Computed values

Calculations on Ga5Al3N8 (Cm, no. 8) (uniaxial strain ε = -1.5% along [001]) with GLLB-SC yield an electron band mass of 0.25 mₑ. Calculations on TiMo2N3 (P-3m1, no. 164) with PET-OMat-S (machine-learned potential) yield a volume of 10.0 Å³/atom. With DFT-LDA, we obtain for MnFe (P4/nmm, no. 129) (ε_biax = -1.5% in the (001) plane) a magnetization M of 1.40 μB/atom. Calculations on a two-dimensional (2D) nanosheet of SnTiS2Se2 (lattice parameters set to SnGeS2Se2 values) with r2SCAN meta-GGA yield a DOS within ~0.2 eV of E_F of 0.192 states/eV per atom. Calculations on a sheet of W2SSe3 with HSE06@PBE yield a theoretical smallest valence-to-conduction band gap at the same k-point of 2.091 eV. Calculations on Co2FeGa (Fm-3m) with r2SCAN meta-GGA yield a bulk elastic modulus of 201 GPa. Calculations on YCuTe2 (P3m1, no. 156) with PET-MAD-S 1.6+D3(BJ) (machine-learned potential) (remark: without LO-TO splitting) yield a maximum zone-center phonon frequency (no LO-TO splitting) of 192 cm⁻¹. With GW (G0W0 from PBE), we obtain for Ru4GeSi3 (R3, no. 146) (remark: doubtful: the step to a band edge, which was taken from another method's bands, may not hold here) a theoretical energy gap of 0.30 eV. Calculations on ferroelectric LiTaO3 (R3c) (+1.6% uniaxial strain along [0001]) with GGA-PBE yield a theoretical smallest valence-to-conduction band gap at the same k-point of 3.690 eV. Measurements on unstrained LiTaO3 (R3c) find a smallest direct gap of 4.9 eV (298 K). Calculations on cubic perovskite PbSnO3 (Pm-3m, no. 221) with DFT-LDA yield a theoretical smallest valence-to-conduction band gap at the same k-point of 2.374 eV. As measured, PbSnO3 (Fd-3m) has a band gap of 2.8 eV (powder, UV-vis diffuse reflectance). Calculations on CuGaW2O8 (P2) (+3% biaxial strain in the (001) plane) with GGA-PBEsol yield an energy relative to the unstrained structure of 13.92 meV atom⁻¹ and an average in-plane normal stress (+ tensile, − compressive) of 6.460 GPa. With r2SCAN meta-GGA, we obtain for PtPdSi2 (Pmc2_1, no. 26) a DOS within ~0.2 eV of E_F of 0.225 states/eV per atom.